Calculations on Li2TiO3 (Cmc21) with r2SCAN+U yield an enthalpy of formation of -2.80 eV/atom. Experiment gives Li2TiO3 (C2/c) a formation enthalpy of -1671 kJ/mol (298.15 K, National Bureau of Standards selected value).
With DFT-r2SCAN, we obtain for Ni7O8 (Fm-3m) a theoretical direct gap Eg^dir of 1.11 eV.
With DFT-r2SCAN, we obtain for Au3In (P63/mmc) a ρ_calc of 15.85 g/cm3, a cohesive energy (E_coh) of 3.30 eV/atom and a total DOS at the Fermi energy of 0.33 per eV per atom.
Calculations on Na2FeTeO6 (C2/c) with DFT-r2SCAN yield a theoretical direct gap Eg^dir of 0.75 eV.
Calculations on Mg2P2Zn (P21/c) with HSEsol yield a theoretical direct gap Eg^dir of 1.68 eV, a ρ_calc of 3.24 g/cm3 and a signed distance to the hull of all other phases (positive above) of 10 meV/atom.
With DFT-r2SCAN, we obtain for Co7FeMn4Si4 (P-43m) a ρ_calc of 7.66 g/cm3, a signed distance to the hull of all other phases (positive above) of 22 meV/atom, a cohesive energy (E_coh) of 4.77 eV/atom and a total DOS at the Fermi energy of 0.37 per eV per atom.
With DFT-r2SCAN, we obtain for AlLi2Pt (F-43m) a shear modulus G of 41 GPa and a modulus of elasticity of 106 GPa.
With DFT-r2SCAN, we obtain for Ge2Mg2MnRu (P4/nmm) a mean atomic volume of 17.5 Å³ per atom.